Simulation summary

Fe2O3 (R-3c); r2SCAN; largest atomic spin magnetic moment 0.919 Bohr magnetons [measured: ordered moment = 5 μB (α, corundum, for Fe, approximate, neutron diffraction)]
delafossite CuLaO2, Bi_Cu defect, 1-in-8 replacement; TASK (remark: doubtful: the result may have an error that comes from the set-up or the analysis); largest atomic spin magnetic moment 0.727 Bohr magnetons
LiLa2MoO6 (P21/c), neutral O vacancy (site 3 of 3), 40-atom cell; r2SCAN (remark: doubtful: two programs disagree under PBEsol); largest atomic spin magnetic moment 1.200 Bohr magnetons
hübnerite (WMnO4); PBEsol; largest atomic spin magnetic moment 4.308 Bohr magnetons [measured: ordered moment = 4.42 μB (for Mn)]
monoclinic AlNbO4 (C2/m), Hf substituting for Al, 25% Hf; r2SCAN+rVV10 (remark: doubtful: the result may have an error that comes from the set-up or the analysis); largest atomic spin magnetic moment 0.348 Bohr magnetons
CaTi2O4-type Cr2MgO4; r2SCAN+rVV10 (remark: not the ground state); largest atomic spin magnetic moment 2.544 Bohr magnetons [measured: Cr2MgO4 (I41/amd): ordered moment = 1.63 μB (for Cr, neutron powder diffraction)]
Al4SnO7 (Pmn21), Bi_Sn defect, 1-in-4 replacement; HSE06 (remark: doubtful: two programs disagree under PBEsol); largest atomic spin magnetic moment 0.184 Bohr magnetons
GdTe2(100) surface (P4/nmm), 11.0 Å thin film; HSE06; largest atomic spin magnetic moment 7.085 Bohr magnetons
Pt7Co (Fm-3m); r2SCAN; largest atomic spin magnetic moment 2.369 Bohr magnetons
VCs2F4 (I4/mmm), S_F defect (next to 1 V), 1-in-20 replacement; r2SCAN (remark: not the ground state; doubtful: the run may have ended in a false, metastable or unconverged electronic or spin state); largest atomic spin magnetic moment 2.317 Bohr magnetons
V2Ga2O7(110) surface (C2/m), 9.7 Å thin film; PBEsol; largest atomic spin magnetic moment 1.114 Bohr magnetons
MnFe2ZnN (P4/mmm); HSE06; largest atomic spin magnetic moment 3.411 Bohr magnetons